Computed values

Ga7Sn3 (C2/m)
functional: PBEsol
density: 6.774 g/cm³
mean distance to the nearest neighbour: 2.918 Å
lattice constant a: 16.03 Å
lattice constant b: 4.483 Å
lattice constant c: 6.209 Å
β of the conventional cell: 112.0 °

beta-Sn (I41/amd), (100) plane strained biaxially by +0.8%
functional: PBEsol
remark: without LO-TO splitting
highest zone-center phonon frequency: 136 cm-1
measured: Sn (β-Sn, I41/amd): highest zone-centre phonon = 126.6 cm⁻¹ (Γ5 mode, zero-pressure value of fit to pressure data, Raman spectroscopy)

HfTiN2 (I41/amd), on the lattice of HfZrN2
functional: HSE06
density of states within about 0.2 eV of the Fermi level: 0.339 states/eV per atom

SnPtS2Se2 (C2/m), uniaxial strain ε = -0.8% along [001]
functional: rVV10
energy relative to the unstrained cell: 0.538 meV/atom
uniaxial stress, positive in tension: -0.884 GPa

CoSn2 (I4/mcm), uniaxial strain ε = +3% along [110]
functional: r2SCAN
density of states within about 0.2 eV of the Fermi level: 0.450 states/eV per atom
energy relative to the unstrained cell: 8.914 meV/atom
uniaxial stress, positive in tension: 5.164 GPa

Ba4SbI5 (C2/m)
functional: PBEsol
mean electron effective mass: 0.45 m_e

InAl6Sb3As4 (C2/m)
functional: PBEsol
formation energy: -0.1 eV/atom

Rh (I4/mmm)
functional: vdW-DF3-opt1
volume: 14 Å³/atom
measured: Rh (Fm-3m): volume = 13.75 Å³/atom (diffraction)

TiNiSi (P63mc)
functional: PBEsol
bulk modulus: 175 GPa

ordered Ga0.625Al0.375Te0.125Se0.875 (P3m1)
functional: HSE06+D3(BJ)
elastic constant C13: 12.73 GPa
elastic constant C33: 45.81 GPa
elastic constant C44: 12.59 GPa
Poisson's ratio (Hill average): 0.241

CsLu2F7 (Cmmm)
functional: TASK
remark: doubtful
hole mass (harmonic mean over directions): 4.210 m_e

Lu3GeSe2 (Immm)
functional: PBEsol
calculated band gap: 0.0 eV

Rb3TaSeTe3 (R3m), on the lattice of K3TaSeTe3
functional: r2SCAN
remark: without LO-TO splitting
highest zone-center phonon frequency: 284 cm-1

Hf3C2N (P-3m1)
functional: HSE06
bulk modulus: 258 GPa

Ga2Te3 (I41md), (001) plane strained biaxially by +1.5%
functional: r2SCAN
energy relative to the unstrained cell: 2.926 meV/atom
mean in-plane stress, positive in tension: 0.851 GPa

La4PAsBiSb (P2/m)
functional: r2SCAN
density of states within about 0.2 eV of the Fermi level: 0.086 states/eV per atom

ordered Ti0.5Hf0.5S2 (P-6m2)
functional: rVV10
calculated band gap: 0.0 eV

HfZrS3Te (Cm), -0.75% biaxial strain in the (100) plane
functional: rVV10
volume: 25 Å³/atom

LuNbS4 (C2/c)
functional: r2SCAN
remark: doubtful
static dielectric constant: 37

Ti6InSb2 (P-62m)
functional: PBEsol
bulk modulus: 120 GPa

Ta5W (Cmmm)
functional: r2SCAN+SOC
volume: 18 Å³/atom

K2Li4LaAcAs4 (C2/m)
functional: DD-RSH-CAM
calculated band gap: 1.7 eV

LiRhS2 (R-3m)
functional: HSE06
calculated band gap: 2.0 eV

BaCuSiGe2 (I4mm)
functional: PET-OMat-S (machine-learned potential)
lowest optical phonon at the zone centre (negative if imaginary): 103.3 cm⁻¹

Mg2Zn5S7 (R3m), same cell size and shape as Mg2Cd5S7
functional: PBEsol
lowest optical phonon at the zone centre (negative if imaginary): 33.00 cm⁻¹

ordered Sr1.5Ca0.5Bi3 (C2)
functional: r2SCAN
longitudinal speed of sound in a polycrystal: 2.867 km/s
transverse speed of sound in a polycrystal: 1.514 km/s
elastic Debye temperature: 154.2 K

ordered Mg0.75Zn0.25Se (Amm2), (010) plane strained biaxially by +2%
functional: CHGNet 0.3.0 (machine-learned potential)
volume: 27 Å³/atom

Mn2AlGe (I4mm), +2% strain along [110], no Poisson relaxation
functional: SevenNet-l3i5 (machine-learned potential)
remark: without LO-TO splitting
highest zone-center phonon frequency: 397 cm-1

Ca3La3As2PS3 (Cm)
functional: LAK
remark: doubtful: it includes the strain energy of another functional's geometry
formation energy: -2.0 eV/atom

ordered In0.5Ga0.5 (P4/mmm)
functional: PBEsol
bulk modulus: 51 GPa

Ti2RhPtGa2 (P-6m2), (0001) plane strained biaxially by +0.8%
functional: r2SCAN
density of states within about 0.2 eV of the Fermi level: 0.548 states/eV per atom
energy relative to the unstrained cell: 2.167 meV/atom
mean in-plane stress, positive in tension: 2.814 GPa

AuMnS2 (R-3m)
functional: r2SCAN
remark: doubtful: it relaxed to a cell whose proportions differ from the given one's by over 8%
elastic constant C12: 40.76 GPa
elastic constant C13: 60.22 GPa
elastic constant C33: 286.4 GPa
elastic constant C44: 6.60 GPa
largest spin moment on one atom: 3.953 μB
Poisson's ratio (Hill average): 0.410